According to M06-SX, a selenium dopant on a sulfur site (site 4 of 6) in TlSbP2S6 (P21) (1 in every 24 substituted) has a theoretical largest energy gap near the Fermi level of 3.029 eV and a theoretical energy gap between occupied and unoccupied states of 3.029 eV. In experiments on undoped TlSbP2S6 (P21), the band gap is 2.34 eV (powder, diffuse reflectance).
According to BEEF-vdW, an indium dopant on an aluminum site (site 1 of 3) in GaAl3Sb4 (I-42m) (1 in every 12 substituted) has a theoretical largest energy gap near the Fermi level of 0.762 eV and a theoretical energy gap between occupied and unoccupied states of 0.762 eV.
According to M05-2X, a neutral S vacancy in W2SSe3 (Pmm2) (24-atom cell) has a theoretical largest energy gap near the Fermi level of 2.992 eV and a theoretical energy gap between occupied and unoccupied states of 2.992 eV.
At the r2SCAN level, Ag2CuAsS4 (I-4) shows a theoretical largest energy gap near the Fermi level of 0.595 eV and a theoretical energy gap between occupied and unoccupied states of 0.595 eV.
At the r2SCAN+D4 level, a neutral P-on-Al antisite (site 5 of 6) in Al3N2P (Cm) (36-atom cell) shows a theoretical largest energy gap near the Fermi level of 0.564 eV and a theoretical energy gap between occupied and unoccupied states of 0.000 eV.
According to HSE06, In2Ga3AlSb6 (Pm) has a theoretical largest energy gap near the Fermi level of 0.550 eV and a theoretical energy gap between occupied and unoccupied states of 0.550 eV.
At the r2SCAN+D4 level, chalcopyrite AgGaSe2 (I-42d) shows a theoretical largest energy gap near the Fermi level of 0.841 eV and a theoretical energy gap between occupied and unoccupied states of 0.841 eV. In experiments on it, the band gap is 1.8 eV (powder, optical band gap).
According to r2SCAN, Cs6Li9S2Br13 (Cm) (near configuration) has a theoretical largest energy gap near the Fermi level of 2.960 eV and a theoretical energy gap between occupied and unoccupied states of 2.960 eV.